Au2Sn3Pb (Pn-3m) / r²SCAN / lattice constant a: 6.784 Å / density: 10.18 g/cm³ / mean distance to the nearest neighbour: 2.937 Å
indium gallium zinc oxide (InGaZnO4) (R3m, rhombohedral) / PBEsol / lattice constant a: 3.318 Å / lattice constant c: 25.80 Å / density: 6.359 g/cm³ / mean distance to the nearest neighbour: 1.985 Å [experiment: InGaZnO4 (R-3m): density = 6.1 g/cm³ (single crystal, epitaxial film, X-ray reflectivity)]
AlB2N3 (P63/m, hexagonal) / r2SCAN+rVV10 / lattice constant a: 4.676 Å / lattice constant c: 6.537 Å / density: 2.431 g/cm³ / mean distance to the nearest neighbour: 1.513 Å
CaMnAsH (P4/nmm, tetragonal), at 15 GPa / PBEsol / lattice constant a: 3.681 Å / lattice constant c: 7.362 Å / density: 5.690 g/cm³ / mean distance to the nearest neighbour: 2.228 Å / shortest distance from As to its first shell of neighbours: 2.338 Å / longest distance from As to its first shell of neighbours: 2.338 Å
C20H20F6O4PS12 (P-1, triclinic), uniaxially strained by -0.75% along [010] / r2SCAN+D3(BJ) / lattice constant a: 5.701 Å / lattice constant b: 8.824 Å / lattice constant c: 15.91 Å / density: 1.930 g/cm³ / mean distance to the nearest neighbour: 1.326 Å / shortest distance from H to its first shell of neighbours: 1.085 Å [experiment: C20H20F6O4PS12 (P-1): a = 5.781, b = 9.22, c = 15.784 Å (single crystal, 293 K, single-crystal X-ray diffraction, on the paper's own axes)]
lead bismuth sulfide (PbBi2S4) (R-3m, rhombohedral), ε_biax = -2% in the (0001) plane / r2SCAN+rVV10 / lattice constant a: 3.982 Å / lattice constant c: 39.23 Å / density: 6.965 g/cm³ / mean distance to the nearest neighbour: 2.808 Å / shortest distance from S to its first shell of neighbours: 2.715 Å / longest distance from S to its first shell of neighbours: 2.970 Å [experiment: unstrained PbBi2S4 (galenobismutite, Pnma): density = 7.12 g/cm³ (from X-ray cell)]
TaSn3S2Se6 (P3m1, trigonal) / r2SCAN+D3(BJ) / lattice constant a: 3.708 Å / lattice constant c: 24.65 Å / density: 6.084 g/cm³ / mean distance to the nearest neighbour: 2.636 Å / shortest distance from Sn to its first shell of neighbours: 2.588 Å / longest distance from Sn to its first shell of neighbours: 2.682 Å
cerium ruthenium arsenide (CeRu2As2) (I4/mmm, tetragonal) / PBEsol / lattice constant a: 4.142 Å / lattice constant c: 10.21 Å / density: 9.332 g/cm³ / mean distance to the nearest neighbour: 2.577 Å / shortest distance from Ru to its first shell of neighbours: 2.421 Å / longest distance from Ru to its first shell of neighbours: 2.421 Å [experiment: a = 4.17, c = 10.387 Å (300 K, powder XRD)]
zirconium nickel germanide (Zr3Ni4Ge4) (Immm, orthorhombic) / r²SCAN / lattice constant a: 3.917 Å / lattice constant b: 6.501 Å / lattice constant c: 12.93 Å / density: 8.057 g/cm³ / mean distance to the nearest neighbour: 2.501 Å / shortest distance from Ge to its first shell of neighbours: 2.385 Å
Mg2Cd5S5Se2 (Cm) / r²SCAN / lattice constant a: 13.80 Å / lattice constant b: 4.169 Å / lattice constant c: 12.46 Å / density: 4.320 g/cm³ / mean distance to the nearest neighbour: 2.515 Å / β of the conventional cell: 95.40 °
ZrMoSn2S8 (C2/m) / r²SCAN / lattice constant a: 12.62 Å / lattice constant b: 7.411 Å / lattice constant c: 7.133 Å / density: 4.049 g/cm³ / mean distance to the nearest neighbour: 2.491 Å / β of the conventional cell: 123.1 °
cesium rubidium hydride (CsRbH2) (P4/mmm, tetragonal), ε_biax = +2.4% in the (110) plane / PBEsol / lattice constant a: 3.653 Å / lattice constant c: 7.448 Å / density: 3.685 g/cm³ / mean distance to the nearest neighbour: 3.127 Å / shortest distance from Cs to its first shell of neighbours: 3.185 Å / longest distance from Cs to its first shell of neighbours: 3.260 Å
RhCo3Ag3Cu intermetallic (P-4m2, tetragonal) / PBEsol / lattice constant a: 3.830 Å / lattice constant c: 7.265 Å / density: 10.39 g/cm³ / mean distance to the nearest neighbour: 2.590 Å
manganese germanide (Mn2Ge) (P63/mmc, hexagonal), uniaxially strained by -3% along [0001] / PBEsol / lattice constant a: 4.125 Å / lattice constant c: 4.837 Å / density: 8.505 g/cm³ / mean distance to the nearest neighbour: 2.394 Å / shortest distance from Ge to its first shell of neighbours: 2.381 Å / longest distance from Ge to its first shell of neighbours: 2.671 Å
calcium lanthanum platinum silicide (CaLa3Pt2Si2) (P1, triclinic) / r²SCAN / lattice constant a: 7.176 Å / lattice constant b: 7.203 Å / lattice constant c: 8.936 Å / density: 7.359 g/cm³ / mean distance to the nearest neighbour: 2.774 Å
AlGa3Te3Se (Cm, monoclinic), ε_biax = +1% in the (001) plane / HSE06+D3 / lattice constant a: 6.983 Å / lattice constant b: 4.036 Å / lattice constant c: 16.98 Å / density: 4.845 g/cm³ / mean distance to the nearest neighbour: 2.544 Å / shortest distance from Ga to its first shell of neighbours: 2.444 Å
B3P2As (Pmm2, orthorhombic), at 16 GPa / PBEsol / lattice constant a: 3.165 Å / lattice constant b: 9.497 Å / lattice constant c: 4.477 Å / density: 4.178 g/cm³ / mean distance to the nearest neighbour: 1.919 Å / shortest distance from B to its first shell of neighbours: 1.896 Å
NbNi2 intermetallic (Immm, orthorhombic) / r²SCAN / lattice constant a: 2.755 Å / lattice constant b: 3.541 Å / lattice constant c: 7.883 Å / density: 9.084 g/cm³ / mean distance to the nearest neighbour: 2.569 Å / shortest distance from Ni to its first shell of neighbours: 2.560 Å
potassium indium bromide (K3In2Br5) (I4/mmm, tetragonal) / r²SCAN / lattice constant a: 4.677 Å / lattice constant c: 33.08 Å / density: 3.426 g/cm³ / mean distance to the nearest neighbour: 3.300 Å
Rb4O8ICl3 (Imm2), +1% uniaxial strain along [010] / r²SCAN / lattice constant a: 6.422 Å / lattice constant b: 15.83 Å / lattice constant c: 6.494 Å / density: 3.538 g/cm³ / mean distance to the nearest neighbour: 1.974 Å / shortest distance from O to its first shell of neighbours: 1.574 Å
SnS (Imm2), +1% uniaxial strain along [001] / rev-vdW-DF2 / lattice constant a: 4.091 Å / lattice constant b: 5.809 Å / lattice constant c: 4.156 Å / density: 5.070 g/cm³ / mean distance to the nearest neighbour: 2.891 Å / shortest distance from Sn to its first shell of neighbours: 2.891 Å [experiment: unstrained SnS (orthorhombic, Pnma): density = 5.08 g/cm³]
LiGaSe2 (Ibam) / r2SCAN+D3(BJ) / lattice constant a: 6.284 Å / lattice constant b: 9.108 Å / lattice constant c: 6.143 Å / density: 4.432 g/cm³ / mean distance to the nearest neighbour: 2.484 Å [experiment: LiGaSe2 (Pna21): density = 4.24 g/cm³ (single crystal, calculated from X-ray cell)]
O3-NaCoO2 (R-3m), +1% uniaxial strain along [1-100] / PBEsol / lattice constant a: 2.910 Å / lattice constant c: 15.34 Å / density: 5.074 g/cm³ / mean distance to the nearest neighbour: 2.023 Å / shortest distance from Co to its first shell of neighbours: 1.926 Å / longest distance from Co to its first shell of neighbours: 1.935 Å [experiment: unstrained NaCoO2 (O3 three-layer trigonal, R-3m): a = 2.889, c = 15.609 Å (single crystal, hexagonal setting, single-crystal diffraction)]
NbSnS2Se2 (C2/m, monoclinic) / r2SCAN+D3(BJ) / lattice constant a: 13.51 Å / lattice constant b: 3.591 Å / lattice constant c: 6.597 Å / density: 5.100 g/cm³ / mean distance to the nearest neighbour: 2.557 Å / β of the conventional cell: 118.1 °